DFT results

triclinic barium germanate (BaGeO$_{3}$) [P-1, #2]
functional: DD-r²SCANH with spin-orbit coupling
calculated band gap: 6.91 eV

orthorhombic CdAsP [I2$_{1}$2$_{1}$2$_{1}$, #24], temperature: 300
functional: Boltzmann equation in PET-MAD, on a structure that the potential relaxed and DFT didn't
share of the lattice thermal conductivity that is tunnelling between modes at 300 K by the Boltzmann equation in a learned potential: 2.00 %
share of the heat-carrying phonons' scattering that is by four-phonon collisions at 300 K by the Boltzmann equation in a learned potential: 7.0 %
free path beyond which half of the heat is carried at 300 K by the Boltzmann equation in a learned potential: 51.1 nm
lattice thermal conductivity along a at 300 K by the Boltzmann equation in a learned potential: 2.75 W/(m K)
lattice thermal conductivity along b at 300 K by the Boltzmann equation in a learned potential: 3.22 W/(m K)
lattice thermal conductivity along c at 300 K by the Boltzmann equation in a learned potential: 4.83 W/(m K)

Cu2BeSnTe4 [I-4]
functional: r²SCAN+rVV10
lattice thermal conductivity along a at 300 K by the Boltzmann equation in r2SCAN: 9.79 W/(m K)
lattice thermal conductivity along b at 300 K by the Boltzmann equation in r2SCAN: 9.79 W/(m K)
lattice thermal conductivity along c at 300 K by the Boltzmann equation in r2SCAN: 8.34 W/(m K)
free path beyond which half of the heat is carried at 300 K by the Boltzmann equation in r2SCAN: 130.7 nm
mean lattice thermal conductivity with one isotope of each element at 300 K by the Boltzmann equation in r2SCAN: 9.56 W/(m K)
share of the heat-carrying phonons' scattering that is by four-phonon collisions at 300 K by the Boltzmann equation in r2SCAN: 14.1 %

Tm2O3 [C2/m]
functional: r2SCAN
energy of formation: -3.96 eV per atom
experiment: Tm2O3 (Ia-3): formation enthalpy -1889 kJ/mol, or -3.915 eV/atom (powder, 298 K, combustion calorimetry)

WC-type MoN [P-6m2]
functional: r2SCAN
energy of formation: -0.41 eV per atom
experiment: MoN (phase not stated): formation enthalpy -17 kcal/mol

tetragonal Li$_{2}$NiSi (112) surface [P4$_{2}$/mmc, #131], non-spin-polarized
functional: r2SCAN
work function: 3.20 eV

rhombohedral ordered W$_{0.125}$Mo$_{0.875}$O$_{3}$ [R3, #146]
functional: r²SCAN+U
net moment: 0.00 μB per atom

orthorhombic MgP$_{2}$ [Pna2$_{1}$, #33]
functional: r²SCAN+rVV10
change of the mean refractive index with pressure: 6.28 10⁻³ per GPa
largest stress-optic coefficient: 27.72 per TPa
largest acousto-optic figure of merit for longitudinal sound: 6.62 10⁻¹⁵ s³/kg
largest Brillouin figure n⁷p²/ρv: 659 10⁻⁹ m² s/kg

hexagonal Cu$_{3}$Al (30-31) surface [P6$_{3}$/mmc, #194]
functional: r2SCAN
work function: 4.77 eV

rhombohedral KVCl$_{6}$ (10-10) surface [R-3, #148]
functional: r²SCAN+rVV10
surface energy: 0.17 J/m²

monoclinic rubidium trimolybdate (Rb$_{2}$Mo$_{3}$O$_{10}$) [C2/c, #15]
functional: r2SCAN
bulk modulus: 23 GPa

trigonal Ti$_{2}$Ge$_{2}$N$_{5}$ [P-3m1, #164], spin-orbit: if heavy
functional: r2SCAN
phonon-limited resistivity at 300 K along the best direction in r2SCAN, with any correction for spin-orbit coupling: 72.00 μΩ cm
ratio of the highest to the lowest resistivity by direction in r2SCAN, with any correction for spin-orbit coupling: 352.82
phonon-limited resistivity at 77 K by Ziman's formula in r2SCAN, with any correction for spin-orbit coupling: 9.42 μΩ cm
rise of the phonon-limited resistivity with temperature at 300 K: 0.425 % per K
Drude lifetime of the electrons at 300 K in r2SCAN, with any correction for spin-orbit coupling: 5.4 fs
plasma energy in r2SCAN, with any correction for spin-orbit coupling: 2.90 eV

monoclinic Ra$_{4}$PdPt$_{4}$Cd [C2/m, #12]
functional: PBEsol
net moment: 0.00 μB per atom

KCu3Sn2O6 [C2/m]
functional: r2SCAN
net moment: 0.00 μB per atom

orthorhombic MnFe$_{2}$TiO$_{6}$ [Pna2$_{1}$, #33]
functional: r²SCAN+U with independent particles and r²SCAN+U's gap, at long wavelengths
long-wave birefringence by independent particles: 0.189
long-wave refractive index by independent particles: 2.38

tetragonal HfTa$_{4}$WGa$_{4}$ [P4/m, #83]
functional: r²SCAN+rVV10
energy of formation: -0.32 eV per atom

Mg2SiO4 [Fd-3m]
functional: HSE06
calculated least direct gap: 6.99 eV
experiment: Mg2SiO4 (forsterite, Pnma): band gap 8.4 eV (single crystal)

rhombohedral barium hexafluorotitanate (BaTiF$_{6}$) [R-3m, #166]
functional: r²SCAN+rVV10
energy of formation: -4.01 eV per atom

Dy2MoO6 [P2/c]
functional: r2SCAN
bulk modulus: 164 GPa

rocksalt cadmium sulfide (100) surface
functional: r2SCAN
surface energy: 0.37 J/m²

TeO2 [P41212]
functional: HSE06
volume: 17.8 Å³ per atom
experiment: TeO2 (P212121): volume 15.23 Å³/atom (diffraction)

monoclinic La$_{2}$NiIrB$_{2}$ [P2$_{1}$, #4]
functional: PBEsol
net moment: 0.00 μB per atom

tetragonal ordered Ge$_{0.5}$Si$_{0.5}$O$_{2}$ [I-4, #82]
functional: HSE06
calculated band gap: 6.78 eV

orthorhombic Ge$_{2}$B$_{2}$As$_{4}$O$_{13}$ [Pba2, #32]
functional: HSE06
electronic permittivity: 2.55
lowest optical vibration at Γ: 11 cm⁻¹
highest vibration at Γ, with the longitudinal shift: 1437 cm⁻¹

Li2ZrS3 [C2/m]
functional: r2SCAN
electronic permittivity: 6.48
lowest optical vibration at Γ: 78 cm⁻¹
highest vibration at Γ, with the longitudinal shift: 393 cm⁻¹
lowest polar vibration: 134 cm⁻¹
static birefringence: 1.12

tetragonal GaSbS$_{4}$ (110) surface [I-4, #82]
functional: r²SCAN+rVV10
ionization potential: 5.95 eV

triclinic Na$_{5}$Ba$_{4}$SrMg$_{5}$Ga$_{5}$Se$_{20}$ [P1, #1]
functional: r2SCAN
volume: 27.6 Å³ per atom

monoclinic Sr$_{4}$Be$_{2}$GeSi$_{3}$O$_{14}$ [Cm, #8]
functional: HSE06
calculated least direct gap: 6.52 eV

K22CaCu8O16 [C2]
functional: r²SCAN+U
density: 2.91 g/cm³
energy above competing phases: 37 meV/atom

orthorhombic Al$_{3}$ReO$_{8}$ [Cmmm, #65]
functional: HSE06
calculated band gap: 2.10 eV

orthorhombic Sn(OH)N [Cmc2$_{1}$, #36], temperature: 300
functional: r²SCAN+rVV10
lattice thermal conductivity along c at 300 K by the Boltzmann equation in r2SCAN: 45.06 W/(m K)

rhombohedral ScRhO$_{3}$ [R-3, #148]
functional: r2SCAN
energy of formation: -2.32 eV per atom